formula & space group & system & functional & remark & result & experimental value \\
\hline
SrAuAs & #187 & under biaxial strain of +1.2% in the (0001) plane & HSE03+SOC & - & near-Fermi-level density of states (DOS, window half-width ≈ 0.2 eV) 0.143 states/eV per atom; E(ε) − E(0) 3.904 meV per atom; average in-plane stress (tensile positive) 2.123 GPa & - \\
HfGeO4 & Cmmm & - & DD-RSH-CAM & - & calculated smallest valence-to-conduction band gap at the same k-point 4.648 eV & - \\
CF$_3$I & #64 & P = 0.5 GPa & rVV10 & - & hole conductivity effective mass (directional harmonic mean) 1.486 m₀ & - \\
C12H12N2Te2 & P-1 & - & r2SCAN+D3(BJ) & - & conduction-band effective mass 1.25 m₀ & - \\
C$_{18}$H$_{12}$P$_4$ & #2 & - & r2SCAN0 & - & calculated smallest valence-to-conduction band gap at the same k-point 2.175 eV & - \\
AgAuZnSiSe$_4$ & #82 & - & PBEsol & - & E$_f$ -0.3 eV per atom & - \\
CuIn$_2$Bi & #160 & P = 1.5 GPa & HSE06 & - & near-Fermi-level density of states (DOS, window half-width ≈ 0.2 eV) 0.362 states/eV per atom; mean carrier speed at the Fermi energy 10.65 10⁵ m/s & - \\
zirconium(IV) telluride (ZrTe$_2$) & #166 & - & RPA@r2SCAN & - & E$_f$ -1.0 eV per atom & ZrTe2 (P-3m1): formation enthalpy -294.1 kJ/mol (powder, 298.15 K, fluorine combustion calorimetry) \\
Pd$_5$AuC$_2$ & #5 & - & r2SCAN+rVV10 & - & near-Fermi-level density of states (DOS, window half-width ≈ 0.2 eV) 0.309 states/eV per atom & - \\
Sn2HfF8 & C2/m & +0.75% biaxial strain in the (001) plane & GW (G0W0@HSE06) & - & calculated smallest valence-to-conduction band gap at the same k-point 7.018 eV & - \\
Lu$_2$Mn$_2$O$_3$Se$_2$ & #139 & cell parameters taken from Lu$_2$Fe$_2$O$_3$Se$_2$ & TM & - & net magnetic moment μ 0.8 Bohr magnetons per atom & - \\
ZrTa$_2$Fe$_3$ & #123 & in the ferromagnetic phase & LDA & - & near-Fermi-level density of states (DOS, window half-width ≈ 0.4 eV) 0.956 states/eV per atom; spin polarization near E$_F$ 31.63 %; maximum local spin moment 0.735 Bohr magnetons & - \\
Cu$_2$CaSiTe$_4$ & #121 & - & r2SCAN & - & hole conductivity effective mass (directional harmonic mean) 0.520 m₀ & - \\
germanium (Ge) & #12 & - & HSE06 & - & calculated smallest valence-to-conduction band gap at the same k-point 0.841 eV & - \\
Cs$_2$Rb$_2$KCuSb$_2$ & #166 & - & PBEsol & - & elastic stiffness coefficient c$_{13}$ 3.03 GPa; elastic stiffness coefficient c$_{33}$ 41.73 GPa; elastic stiffness coefficient c$_{44}$ 4.25 GPa; Poisson's ratio (Voigt–Reuss–Hill average) 0.331; longitudinal sound speed in the polycrystalline material 2.353 km s⁻¹; transverse acoustic velocity v$_T$ in polycrystalline form 1.182 km s⁻¹ & - \\
Mg$_3$MoN$_4$ & #31 & - & r2SCAN & doubtful & conduction-band effective mass 2.22 m₀ & - \\
Rh & Fm-3m & - & r2SCAN & - & near-Fermi-level density of states (DOS, window half-width ≈ 0.2 eV) 1.258 states/eV per atom; mean carrier speed at the Fermi energy 6.345 10⁵ m/s & - \\
Ca$_2$Ir$_4$CdSi$_3$ & #115 & - & SevenNet-l3i5 (machine-learned potential) & - & E$_f$ -0.7 eV per atom & - \\
CrIn$_{12}$ & #204 & - & r2SCAN & not the ground state & near-Fermi-level density of states (DOS, window half-width ≈ 0.4 eV) 0.444 states/eV per atom; spin polarization near E$_F$ -4.00 %; G$_{VRH}$ 9.94 GPa; Hill-averaged Young's modulus 27.72 GPa; elastic stiffness coefficient c$_{11}$ 57.76 GPa; elastic stiffness coefficient c$_{12}$ 36.67 GPa & - \\
rubidium hexachlorostannate(IV) (Rb$_2$SnCl$_6$) & #225 & cell parameters taken from K$_2$SnCl$_6$ & PBEsol & doubtful & hole conductivity effective mass (directional harmonic mean) 1.304 m₀ & - \\
GaAl3B2N6 & P3m1 & at 5 GPa & r2SCAN & - & calculated smallest valence-to-conduction band gap at the same k-point 4.213 eV & - \\
C$_{10}$H$_{14}$N$_4$NiO$_{10}$ & #2 & P = 6 GPa & HLE17 & - & net magnetic moment μ 0.1 Bohr magnetons per atom & - \\
YFe2C2 & I4/mmm & - & HSE06 & - & near-Fermi-level density of states (DOS, window half-width ≈ 0.2 eV) 0.225 states/eV per atom & - \\
FeCoPd$_6$ & #123 & under biaxial strain of -2.25% in the (001) plane & HSE03 & - & calculated band-gap energy 0.0 eV & - \\
Ni$_3$Cu & #139 & - & r2SCAN & - & net magnetic moment μ 0.4 Bohr magnetons per atom & - \\
C$_4$H$_9$NO$_2$Se & #2 & [010] axis strained by +1%, remaining dimensions unchanged & rVV10 & - & calculated band-gap energy 3.5 eV & - \\
Ni2V2Si3Ge & P4mm & - & WC & - & volume per atom 12 Å³ per atom & - \\
Ag5Al4 & Immm & +2.4% biaxial strain in the (010) plane & PBEsol & - & near-Fermi-level density of states (DOS, window half-width ≈ 0.2 eV) 0.347 states/eV per atom; E(ε) − E(0) 3.811 meV per atom; average in-plane stress (tensile positive) 1.886 GPa & - \\
BaSrAl$_4$O$_4$Se$_4$ & #21 & - & r2SCANh & - & calculated band-gap energy 3.8 eV & - \\
Pd2AuTe6 & P-31m & ε_biax = +2.4% in the (0001) plane & PBEsol & - & near-Fermi-level density of states (DOS, window half-width ≈ 0.2 eV) 0.522 states/eV per atom; E(ε) − E(0) 9.631 meV per atom; average in-plane stress (tensile positive) 2.660 GPa & - \\
GaAl$_7$P$_2$As$_6$ & #6 & under biaxial strain of -2% in the (100) plane & PBEsol & - & calculated band-gap energy 1.1 eV & - \\
InAl5As5Sb & Cm & - & GW (G0W0@HSE06) & - & calculated smallest valence-to-conduction band gap at the same k-point 2.028 eV & - \\